Computed values

We ran MACE-MPA-0 (machine-learned potential) on In2Ag3Au (space group Amm2, orthorhombic) and found that its heat of formation is -0.08 eV/atom.
When Pb2CdBeP4 (space group I-4, tetragonal) is calculated with r²SCAN, the cell volume per atom is 23.8 Å³/atom.
When CoPdO2 delafossite (-1.6% biaxial strain in the (10-10) plane) is calculated with GGA-PBEsol, the D(E) averaged from about 0.2 eV below to about 0.2 eV above EF is 0.143 states/eV per atom, the strain energy is 7.980 meV/atom and the avg. in-plane stress (+ = tension) is -8.111 GPa.
We ran LDA on wurtzite GaSb (remark: doubtful: the gap is so narrow that the bands may be crossed or inverted) and found that its calculated Eg is 0.11 eV. In experiments on GaSb (P63mc), the band gap is 0.84 eV (nanostructure, monochromated valence EELS onset).